Q: What does revPBE give for Cu?
A: The mean density of states in a window of roughly ±0.2 eV centred on E_F is 0.294 states/eV per atom and the Fermi velocity averaged over the Fermi surface is 11.01 10⁵ m/s.

Task: estimate the vdW-DF-C09 result for MgZnSSe (P3m1, trigonal).
Answer: calculated VBM–CBM gap 2.07 eV

Q: What does CHGNet 0.3.0 (machine-learned potential) give for In3GaSe4 (I-42m, tetragonal) (-0.5% (001) biaxial strain)?
A: The strain-induced change in total energy is 0.108 meV/atom and the mean biaxial stress (tension positive) is -0.118 GPa.

Q: What does SevenNet-0 (machine-learned potential) give for α-Ta2C (P-3m1, trigonal) (+2% (0001) biaxial strain)?
A: The strain-induced change in total energy is 11.25 meV/atom and the mean biaxial stress (tension positive) is 6.330 GPa.

Task: estimate the HSE06@PBE result for ZnCd3S3Se (P1, triclinic).
Answer: calculated VBM–CBM gap 1.99 eV

Q: What does r²SCAN give for TiO2(B)?
A: The directionally averaged hole effective mass (harmonic mean) is 3.572 m_e.
In the lab, TiO2 (anatase, I41/amd) shows a hole mass of 0.8 m_e.

Q: What does r²SCAN+SOC give for TiTaAl2 (C2/m, monoclinic) (uniaxial [010] strain of +1.5%)?
A: The mean density of states in a window of roughly ±0.4 eV centred on E_F is 0.573 states/eV per atom.

Q: What does GGA-PBEsol give for Sc3CoB2C2 (Imm2, orthorhombic)?
A: The a is 3.478 Å, the lattice constant b is 4.415 Å, the lattice parameter c is 12.13 Å, the ρ is 4.268 g/cm^3, the avg. NN distance r_NN is 1.911 Å and the shortest Co–X distance (X in the first shell) is 2.057 Å.

Q: What does GGA-PBE give for TiPtSi (Pnma, orthorhombic) (+0.8% (001) biaxial strain) (remark: without LO-TO splitting)?
A: The highest Γ-point phonon frequency is 429 cm⁻¹.

Q: What does GGA-PBEsol give for monoclinic HfO2 (uniaxial [001] strain of -1%)?
A: The longest center-to-vertex distance in the Hf coordination polyhedron is 2.207 Å and the mean lateral strain ε_lat is 0.197 %.

Task: estimate the PET-MAD-S 1.6 (machine-learned potential) result for D023 ZrAl3 (I4/mmm).
Answer: mean atomic volume 17.3 Å^3/atom
Experimentally, it has a volume of 17.28 Å³/atom (diffraction).

Task: estimate the LDA result for HfNbC2 (P4/mmm, tetragonal).
Answer: stiffness matrix element C13 114.5 GPa, stiffness matrix element C33 705.5 GPa, stiffness matrix element C44 190.1 GPa, Hill-averaged Poisson ratio 0.205, longitudinal wave speed c_L in a polycrystal 7.474 km s⁻¹ and transverse sound velocity v_t of the polycrystalline aggregate 4.551 km s⁻¹